First-principles data

AM05 gives epsilon-TaN (#189) (remark: doubtful: it includes the strain energy of another functional's geometry) a formation energy of -1.47 eV/atom. Measurements on TaN (hexagonal) find a formation enthalpy of -251 kJ/mol (298 K). MACE-MPA-0 (machine-learned potential) gives the (101̄0) face of TiNb₂CN₂ (#164) (8.1 Å film) a surface energy of 2.21 J/m2. DFT-LDA predicts that the (112̄0) face of WC-type MoP (8.0 Å film) has a density of states within about 0.2 eV of the Fermi level of 0.928 states/eV per atom. HSE06+D3(BJ) predicts that the (010) surface of SnGeN2 (Ima2) (7.7 Å film) has an electron affinity of 2.98 eV. GGA-PBE gives the (112̄0) face of AlB2-type TiB₂ (#191) (10.6 Å film) (remark: doubtful: it includes the strain energy of another functional's geometry) a surface energy of 4.07 J/m2. PET-MAD-S 1.6 (machine-learned potential) gives C_In (q = 0) in Nb₂InC MAX phase (32-atom cell, from the pure elements) a formation energy of 3.45 eV. HSE06@PBE predicts that a sheet of HfSSe (#156) (2 layers) (remark: doubtful) has an ionization energy of 6.17 eV. WC gives Al_Sn in SiSn (#166) (25% Al) a density of states within about 0.4 eV of the Fermi level of 0.256 states/eV per atom. PW91 predicts that the (112̄0) face of AuZn (#194) (8.1 Å film) has a density of states within about 0.2 eV of the Fermi level of 0.262 states/eV per atom. GGA-PBEsol predicts that a neutral Al-on-Co antisite in CoAgAl2 (P4/mmm) (under -2.4% of biaxial strain in the (001) plane (on the ordered crystal's own axes), 32-atom cell) has a mean outward shift of the defect site's first shell of neighbours of 0.127 Å and a largest shift of a host atom of 0.133 Å. GGA-PBEsol predicts that Ga_Si in zinc-blende SiC (1 in 16) has a substitution energy of 2.55 eV. DFT-LDA gives Cd2ZnSTe2 (Imm2) a volume of 27.6 Å³/atom. GFN1-xTB (tight binding) gives Al₄P₃As (#38) a volume of 21.4 Å³/atom. MACE-MPA-0 (machine-learned potential) gives Na₅InSe₄ (#11) an elastic Debye temperature of 182.1 K. GGA-PBE predicts that the (110) face of GdVO₄ (#141) (10.3 Å film) has an electron affinity of 4.74 eV. revPBE gives CdZn₃O₄ (#156) a calculated widest gap near the Fermi level of 0.257 eV and a calculated gap between filled and empty levels of 0.257 eV. Experimentally, CdZn3O4 (alloy, P63mc) has a band gap of 2.46 eV (film, near-band-edge luminescence). GGA-PBE predicts that the (110) face of chalcopyrite-type ZnSnSb₂ (9.0 Å film) has an electron affinity of 4.41 eV. DFT-LDA gives L11 PtPd (#166) a density of states within about 0.2 eV of the Fermi level of 1.840 states/eV per atom and a mean Fermi velocity of 3.490 10⁵ m/s. SCAN predicts that V_Ni (q = 0) in ThCr2Si2-type KNi₂Se₂ (25-atom cell, from the pure elements) (remark: doubtful: it includes the strain energy of another functional's geometry) has a formation energy of 0.07 eV. GGA-PBEsol predicts that BaSeO₃ (#11) has a density of 5.155 g/cm³, a mean distance to the nearest neighbour of 1.924 Å, a lattice constant a of 4.645 Å, a lattice constant b of 5.642 Å, a lattice constant c of 6.793 Å and a β of the conventional cell of 107.0 °. When it is measured, a = 4.677, b = 5.645, c = 6.851 Å (single crystal, single-crystal X-ray diffraction, on the paper's own axes). GGA-PBE predicts that InAlPSb (#25) has a volume of 27.6 Å³/atom. vdW-DF-cx predicts that ScIn₂N₃ (#9) (remark: doubtful: it includes the strain energy of another functional's geometry) has a formation energy of -0.78 eV/atom. revPBE predicts that CuZn (#166) has a calculated band gap of 0.00 eV. Experiment gives CuZn (Pm-3m) a band gap of 0 eV (metallic, no gap). GGA-PBEsol gives a sheet of InBiBr₆ (remark: doubtful: the cell and its end members may not have kept one structure) an energy of mixing from BiBr3 and InBr3 as such sheets of 3.504 meV/atom.